tetragonal distrontium iridium tetroxide (Sr$_{2}$IrO$_{4}$) in I4/mmm, #139, element: Ir / r2SCAN, initial state alone / mean initial-state estimate of the Ir 4f7/2 binding energy 61.53 eV / range of the initial-state estimates of Ir 4f7/2 over the sites 0.00 eV
monoclinic CaBi$_{2}$O$_{4}$ in C2/c, #15 / HSE06 / net moment 0.00 μB per atom
cubic ordered Mg$_{2}$Sn$_{0.0625}$Si$_{0.9375}$ in Im$\bar{3}$m, #229 / r2SCANh / volume 21.4 Å³ per atom
orthorhombic Nb$_{6}$Si$_{5}$(211) in Ibam, #72 / r2SCAN / work function 4.28 eV
tetragonal CuMg$_{2}$InTe$_{4}$(102) in I$\bar{4}$2m, #121 / r2SCAN+rVV10 / surface energy 0.48 J/m²
BaMn2P2 in I4/mmm / r2SCAN / largest atomic moment 3.71 μB / magnetisation 0.00 T [observed: ordered moment = 4.2 μB (ThCr2Si2-type tetragonal, powder, for Mn, neutron diffraction)]
monoclinic Cu$_{7}$Au$_{5}$(31$\bar{3}$) in C2/m, #12 / r2SCAN / surface energy 1.18 J/m²
rhombohedral TaSe in R$\bar{3}$m, #166 / r2SCAN+rVV10 / bulk modulus 59 GPa
rhombohedral Zr$_{2}$MnFe$_{3}$ in R$\bar{3}$m, #166 / r2SCAN / energy of the cheapest swap of two unlike atoms 0.10 eV
Mn3Ga2Si3O12 in Ia-3d, (100) surface / r2SCAN+U (remark: may be polar) / surface energy 1.53 J/m²
orthorhombic Y$_{3}$Sb$_{2}$Te in Immm, #71 / r2SCAN+rVV10 / net moment 0.00 μB per atom
orthorhombic La$_{3}$BiO$_{6}$ in Ibca, #73 / r2SCAN / bulk modulus 120 GPa
tetragonal ScTi$_{2}$Co$_{3}$(111) in P4/mmm, #123 / r2SCAN / work function 3.70 eV
Ta3Si2 in P4/mbm / r2SCAN / elongation of the equilibrium shape 1 / flatness of the equilibrium shape 1.05 / mean surface energy of the equilibrium shape 2.22 J/m² / formation energy of a 5 nm particle -0.335 eV per atom / sphericity of the equilibrium shape 0.95
tetragonal Ti$_{2}$Al(332) in I4/mcm, #140 / r2SCAN / work function 3.71 eV
orthorhombic ScWOs in Imma, #74 / r2SCAN+rVV10 / shear modulus 80 GPa / Young's modulus 216 GPa
orthorhombic FeAlTiO$_{5}$ in Cmc2$_{1}$, #36, neutral O-site vacancy / r2SCAN+U / change of the net moment by a vacancy 2 μB
KSbP2Se6 in P21 / r2SCAN+rVV10 / energy of formation -0.44 eV per atom
rhombohedral Hg$_{2}$In$_{2}$Te in R$\bar{3}$m, #166 / r2SCAN+rVV10 / calculated band gap 0.00 eV
monoclinic InVO4 in C2/m / G0W0 with spin-orbit coupling / calculated band gap 5.25 eV
monoclinic ScHf$_{3}$Si$_{4}$ in Pm, #6 / r2SCAN, with faces that a learned potential relaxed and DFT didn't / formation energy of a 5 nm particle, from slabs that a learned potential relaxed and DFT didn't -0.580 eV per atom
β1-Cu$_{3}$Al(111) / r2SCAN / work function 4.46 eV
rhombohedral Y$_{2}$Ni$_{15}$Cu$_{2}$(10$\bar{1}$1) in R$\bar{3}$m, #166 / r2SCAN / surface energy 2.04 J/m²
V64Al31SnC32 in P-6m2 / r2SCAN / net moment 0.00 μB per atom
8-MnP4 in C2/c, Nb on Mn's site / r2SCAN, against HSE06's band edges / defect's acceptor level, above the valence-band top 1.28 eV / defect's deepest level, from the nearer band edge 0.37 eV / peak of the defect's emission 1.17 eV / defect's classical barrier to capture 3.20 eV
orthorhombic WRh(011) in Pmma, #51 / r2SCAN / surface energy 2.81 J/m²
olivine magnesium orthogermanate / an optimally tuned hybrid with spin-orbit coupling / calculated band gap 6.97 eV [observed: Mg2GeO4 (spinel, Fd-3m): optical gap = 5.1 eV (film, spectroscopic ellipsometry)]
orthorhombic Ba$_{2}$BiInS$_{5}$ in Cmc2$_{1}$, #36 / DD-r2SCANH with spin-orbit coupling / calculated band gap 2.45 eV [observed: band gap = 1.55 eV (UV-vis-NIR optical absorption)]
cubic CdV$_{2}$O$_{4}$ in Fd$\bar{3}$m, #227 / r2SCAN / largest atomic moment 1.49 μB / magnetisation 0.00 T [observed: CdV2O4 (I41/amd): ordered moment = 1.19 μB (powder, for V)]
Pr2BeSb4 in P-4m2 / r2SCAN / density 6.89 g/cm³ / energy above competing phases 6 meV/atom / states at Fermi level 0.33 per eV per atom
monoclinic Ce$_{2}$PbC$_{2}$ in C2/c, #15 / r2SCAN / net moment 0.00 μB per atom
Sc2CuSi3 in Fmmm / r2SCAN / net moment 0.00 μB per atom